ScV2CoH6 [Amm2, No. 38]; r2SCAN+rVV10 (remark: doubtful: it includes the strain energy of another functional's geometry); formation energy: -0.2 eV per atom
hafnium(IV) oxide [Pca21, No. 29], -2% (001) biaxial strain; PBE; me*: 2.21 m0
In3NP2 [P3m1, No. 156]; PET-MAD-S 1.6 (machine-learned potential); Hill shear modulus: 34.11 GPa; Young's modulus (Voigt–Reuss–Hill average): 89.53 GPa; elastic stiffness coefficient c11: 129.9 GPa; elastic stiffness coefficient c12: 54.38 GPa; elastic stiffness coefficient c13: 47.74 GPa; elastic stiffness coefficient c33: 158.2 GPa
FeCo3 [Cmmm, No. 65], +1.2% (001) biaxial strain; LDA; net magnetic moment μ: 1.4 μ_B/atom
hexagonal tungsten silicide, -3% (0001) biaxial strain; MACE-MPA-0+D3(BJ) (machine-learned potential); energy difference ΔE with respect to the unstrained lattice: 48.62 meV atom⁻¹; average of the two in-plane principal stresses (tension taken as positive): -20.50 GPa
beta-Sn3N4 [P63/m]; PBEsol; crystallographic density Dx: 5.897 g cm⁻³; average nearest-neighbor distance: 2.030 Å; lattice constant a: 8.832 Å; c-axis lattice parameter: 3.436 Å; shortest interatomic distance involving Sn: 2.025 Å; vs expt.: Sn3N4 (γ, spinel, Fd-3m): density 7.42 g/cm³
Sn4S5Se3 [R3m], +1.6% biaxial strain in the (0001) plane; LDA; volume per atom: 24 Å³ per atom
Ti5Al2C3 [R-3m], -1% uniaxial strain along [1-100]; PBEsol; lattice constant a: 3.025 Å; c-axis lattice parameter: 48.28 Å; crystallographic density Dx: 4.262 g cm⁻³; average nearest-neighbor distance: 2.234 Å; shortest C nearest-neighbour distance: 2.048 Å; longest C bond length in the first coordination shell: 2.175 Å; vs expt.: unstrained Ti5Al2C3 (R-3m): a = 3.064, c = 48.23 Å (powder, X-ray diffraction)
Sr2Pd4As2SbP [P4mm, No. 99], +1.6% (100) biaxial strain; rSCAN; density of states within about 0.2 eV of the Fermi energy: 0.421 states/eV per atom
InGa3O6 [Cm, No. 8], +2% (010) biaxial strain, out-of-plane dimension fixed; PBEsol; hole effective mass (harmonic mean over directions): 3.944 m0; energy difference ΔE with respect to the unstrained lattice: 9.179 meV atom⁻¹; average of the two in-plane principal stresses (tension taken as positive): 6.560 GPa
zirconium(IV) silicate [Cmmm, No. 65], external pressure of 3 GPa; PBEsol; lattice constant a: 6.338 Å; unit-cell parameter b: 6.511 Å; c-axis lattice parameter: 2.944 Å; crystallographic density Dx: 5.011 g cm⁻³; average nearest-neighbor distance: 1.842 Å; mean Zr-site bond distance (CN = 6): 2.060 Å; vs expt.: ZrSiO4 (zircon, I41/amd) at ambient pressure: density 4.7 g/cm³ (mineral)
monoclinic InSe [C2/m]; PBE+D3(BJ); volume per atom: 26 Å³ per atom
ZrSiS [P4/nmm], +0.8% uniaxial strain along [100]; PET-MAD-S 1.6 (machine-learned potential); volume per atom: 17 Å³ per atom; vs expt.: unstrained ZrSiS (P4/nmm): volume 16.86 Å³/atom (diffraction)
BaAl2ZrO6 [P4/mmm], at 2.5 GPa; HSE06@PBE; calculated band gap Eg: 3.6 eV
GeBi2Sb2Te7 [P-3m1, No. 164], +1% (0001) biaxial strain; LDA; energy difference ΔE with respect to the unstrained lattice: 1.484 meV atom⁻¹; average of the two in-plane principal stresses (tension taken as positive): 0.758 GPa
galena (lead monosulfide); PBE; volume per atom: 27 Å³ per atom; vs expt.: volume 25.86 Å³/atom (120 K, diffraction)
CrMnTe2 [Pmma, No. 51], from an orthorhombic Pmc2_1 starting model; r2SCAN (remark: doubtful: it relaxed to a cell whose proportions differ from the given one's by over 8%); net magnetic moment μ: 2.2 μ_B/atom
trigonal tellurium, -1% (0001) biaxial strain; r2SCAN; me*: 0.09 m0; vs expt.: unstrained Te (P3121): electron mass 0.08 m_e
NbWS2Se2 [P-6m2], at 0.5 GPa; PBE+D3(BJ); calculated band gap Eg: 0.0 eV
VNb2TaO8 [P2/m], +2% uniaxial strain along [100]; BLYP (remark: doubtful); density of states within about 0.4 eV of the Fermi energy: 0.439 states/eV per atom; DOS spin polarization near EF: 34.46 %; maximum spin magnetic moment on a single atom: 1.738 μB
Sc3Al2N5 [R-3m], -3% biaxial strain in the (0001) plane; AM05; energy difference ΔE with respect to the unstrained lattice: 33.39 meV atom⁻¹; average of the two in-plane principal stresses (tension taken as positive): -18.38 GPa
Al3N2As [P3m1]; LDA; volume per atom: 13 Å³ per atom
indium(II) sulfide [P63/mmc, No. 194]; LDA; volume per atom: 25 Å³ per atom; vs expt.: InS (Pnnm): volume 23.29 Å³/atom (diffraction)
Fe2CoPt2Ru3 [Pmm2, No. 25], constrained to the Fe2CoPt2Ni3 lattice; PBEsol; average nearest-neighbor distance: 2.503 Å; mean Ru-site bond distance (CN = 12): 2.558 Å